Simulation summary

ordered Li$_{2}$Se$_{0.25}$S$_{0.75}$ in Pm$\bar{3}$m
functional: WC
directional harmonic mean hole mass ⟨1/m$_{h}$*⟩⁻¹: 0.674 mₑ
Voigt–Reuss–Hill shear modulus: 29.53 GPa
modulus of elasticity (Hill average): 69.99 GPa
Γ-point frequency of the computational cell's topmost phonon branch: 527.0 cm-1
alloy formation enthalpy from the Fm$\bar{3}$m parent compounds Li$_{2}$S and Li$_{2}$Se: 4.701 meV/atom
Poisson's ratio from the Hill-averaged bulk and shear moduli: 0.185

CrNbSe$_{2}$S$_{2}$, 2D sheet
functional: PBEsol
remark: doubtful: the cell and its end members may not have kept one structure
mixing energy relative to isostructural CrNbSe$_{4}$ and CrNbS$_{4}$ sheets: -0.224 meV/atom

chalcopyrite CuGaSe$_{2}$(110) surface in I$\bar{4}$2d, 9.9 Å slab
functional: PBEsol
ionization energy: 5.20 eV

RuNiGe$_{2}$(100) surface in P2$_{1}$, 4.8 Å slab
functional: PBE
mean nearest-neighbor separation: 2.429 angstrom
slab thickness between the outermost nuclei: 3.262 angstrom
shortest interatomic distance: 2.412 angstrom

InBi in P4/nmm, (001) surface, 5.0 Å film
functional: LDA
remark: doubtful: it includes the strain energy of another functional's geometry
surface formation energy: 0.36 J/m²

ordered Li$_{2}$Se$_{0.75}$S$_{0.25}$ in Pm$\bar{3}$m
functional: PBE
static relative permittivity: 8.1

epsilon-Cu3Sn in Pmmn, (100) surface, 4.2 Å film
functional: PW91
calculated band gap E$_{g}$: 0.00 eV
experiment: bulk Cu3Sn (Cmcm): band gap = 0 eV (metallic, no gap)

Al3GaP4 in P-43m
functional: PBE
remark: doubtful: it includes the strain energy of another functional's geometry
alloy formation enthalpy from the F$\bar{4}$3m parent compounds AlP and GaP: 1.736 meV/atom

ordered Hg$_{0.5}$Mg$_{0.5}$Se$_{0.5}$Te$_{0.5}$(11$\bar{2}$0) surface in R3m, 13.5 Å slab
functional: PBE0@PBE
calculated min. direct gap: 2.261 eV

Ag$_{3}$AsO$_{4}$ in P$\bar{4}$3n
functional: PBEsol
remark: doubtful
enthalpy of formation: -0.62 eV atom⁻¹
experiment: formation enthalpy = -634.29 kJ/mol (298.15 K)

PtSSe, 2D sheet
functional: PW91
remark: doubtful
electron affinity χ: 4.89 eV

Si$_{2}$CGe in R3m, B-for-Si substitution (3-fold site), 1 in every 14 substituted
functional: PET-OMat-S (machine-learned potential)
energy of substitution: 1.16 eV

ordered Cs$_{0.5}$Rb$_{0.5}$H$_{2}$PO$_{4}$ in Pm
functional: PBE
remark: doubtful
directional harmonic mean hole mass ⟨1/m$_{h}$*⟩⁻¹: 5.119 mₑ

AlB$_{2}$(10$\bar{1}$1) surface in P6/mmm, 12.2 Å slab
functional: PET-OMAD-S (machine-learned potential)
surface formation energy: 1.68 J/m²

α-NaAlO$_{2}$, neutral Al-site vacancy, 52-atom supercell
functional: r2SCAN
net μ$_{spin}$ per cell: 3 Bohr magnetons
maximum site-projected spin moment: 0.382 Bohr magnetons

TiSnS$_{4}$ in C2/m, 2D sheet, layer number N = 1
functional: PBE+D3(BJ)
mean nearest-neighbor separation: 2.472 angstrom
out-of-plane distance between the outermost atoms: 2.923 angstrom
lattice parameter a: 3.516 angstrom
length of lattice vector b: 6.220 angstrom